DFT results

compound & symmetry & system & lab value & functional & remark & result \\
\hline
zirconium vanadium carbide (ZrV2C) & Cmcm & - & - & PET-OMat-S (machine-learned potential) & without LO-TO splitting & ω_max(Γ) 502 1/cm \\
NiGaSi2O6 & R3 & - & - & DFT (r2SCAN) & - & E_form -2.0 eV per atom \\
barium gallium selenide (Ba2GaSe) & Cmcm & - & - & PET-MAD-S 1.6 (machine-learned potential) & without LO-TO splitting & ω_max(Γ) 145 1/cm \\
ordered Ta0.5Nb0.5C & P-6m2 & - & - & PET-OMAD-S (machine-learned potential) & - & compression modulus 300 GPa \\
TiTaMoCo intermetallic & F-43m & - & - & TM & - & volume per atom 15 Å3/atom \\
manganese aluminium boride MAB phase & Cmmm & (001) biaxial strain, ε = +2.4% & unstrained Mn2AlB2 (Cmmm): volume 9.35 Å³/atom (diffraction) & hybrid DFT (HSE06) & - & volume per atom 9 Å3/atom \\
MgCd2Hg2Se5 & C2221 & - & - & DFT-PBEsol & doubtful: it relaxed to a cell whose proportions differ from the given one's by over 8% & volume per atom 28 Å3/atom \\
indium bismuth telluride (In2BiTe) & P4/mmm & - & - & DFT-PBEsol & - & minimum optical phonon frequency ω_min at the Γ point (imaginary modes negative) 12.86 1/cm \\
NiAg intermetallic & Pmma & - & - & hybrid DFT (HSE06) & doubtful: it includes the strain energy of another functional's geometry & E_form 0.1 eV per atom \\
Ni7AuAl4 intermetallic & Pm & - & - & EAM (force field) & - & compression modulus 69 GPa \\
Ru3Cu4Co intermetallic & Amm2 & with the lattice vectors of Ru3Rh4Co & - & DFT (LDA) & - & total magnetic moment per atom 0.3 μB per atom \\
MgIn2SiN4 & I-42m & - & - & DFT-PBEsol & - & average electron effective mass 0.18 mₑ \\
CoPt4Ni3 intermetallic & I4/mmm & - & - & DFT-PBEsol & - & calculated band-gap energy 0.0 eV \\
calcium scandium tantalum oxide (Ca2ScTaO6) & Fm-3m & - & - & G0W0+BSE & - & Eb^exc of the direct-exciton ground state 0.595 eV; index of refraction n at a wavelength of 589 nm accounting for electron-hole attraction 2.088 \\
palladium nickel indium antimonide (PdNi2InSb) & P3m1 & (0001) biaxial strain, ε = +1% & - & DFT (r2SCAN) & - & εzz (z normal to the (0001) plane) -0.632 % \\
Pt5Ag3 intermetallic & Amm2 & +1% equibiaxial strain in (001), other strain components zero & - & DFT-PBEsol & - & calculated band-gap energy 0.0 eV \\
ordered GaP0.5Sb0.5 & P3m1 & ordering with P3m1 symmetry, 12% of pairs unlike & - & SevenNet-0 (machine-learned potential) & - & E_form -0.2 eV per atom \\
CsCd4Bi3 intermetallic & P4/mmm & - & - & PET-OMat-S (machine-learned potential) & - & E_form -0.1 eV per atom \\
ordered Hf0.25Zr0.75Si2 & Pm & - & - & DFT-PBEsol & - & volume per atom 16 Å3/atom \\
Cr4InTe8 & F-43m & spins parallel & - & hybrid DFT (HSE06) & - & total magnetic moment per atom 0.9 μB per atom \\
HfMn2Ga5 intermetallic & I4/mmm & spin-polarized, FM & - & DFT-PBEsol & - & total magnetic moment per atom 0.6 μB per atom \\
CdZrCu4 & F-43m & - & - & PET-OMAD-S (machine-learned potential) & without LO-TO splitting & ω_max(Γ) 308 1/cm \\
SnSi5C6 & R3 & -2% [0001] uniaxial strain & - & DFT (r2SCAN) & - & calculated lowest direct bandgap 3.204 eV \\
Ta2TiSiC4 & P3m1 & +2% equibiaxial strain in (10-10), other strain components zero & - & DFT-PBEsol & - & electronic density of states near the Fermi level (within about 0.2 eV) 0.485 states/eV per atom; E_strain 13.55 meV/atom; average in-plane normal stress (+ tensile, − compressive) 8.176 GPa \\
barium manganese osmium oxide (BaMnOsO6) & P312 & (0001) biaxial strain, ε = -4.5% & - & PBEsol+U & - & largest on-site spin moment 2.950 Bohr magnetons \\
iron aluminum germanide (FeAlGe) & I4mm & - & - & DFT-PBEsol & - & longitudinal wave velocity of the polycrystalline aggregate 6.309 km/s; shear sound speed (polycrystalline) 3.569 km/s; Debye temperature from elastic wave velocities 504.3 K \\
lead cadmium tin sulfide (Pb2CdSnS4) & R-3m & with the lattice vectors of Pb2CdSnSe4 & - & HISS & - & calculated lowest direct bandgap 1.239 eV \\
C2ClNO & P-1 & - & - & r²SCAN+D3(BJ) & - & volume per atom 17 Å3/atom \\
strontium magnesium hydride (Sr2MgH6) & P-3m1 & - & - & mBEEF & - & calculated lowest direct bandgap 3.931 eV \\
B3 zinc monoxide & - & - & - & HSE06+BSE & - & optical transition energy (median) 7.830 eV \\
CoNi5 & P4/mmm & +1.5% biaxial strain in the (001) plane & - & DFT-PBEsol & - & cell length a 2.479 angstrom; lattice parameter c 10.27 angstrom; mass per unit volume 9.275 g/cc; average nearest-neighbor distance ⟨dNN⟩ 2.442 angstrom; shortest Co nearest-neighbour distance 2.442 angstrom; largest Co–ligand distance in the first coordination shell 2.479 angstrom \\
NaAlSiSe4 & I-4 & with the lattice vectors of NaAlSiS4 & - & DFT (r2SCAN) & - & calculated band-gap energy 3.5 eV \\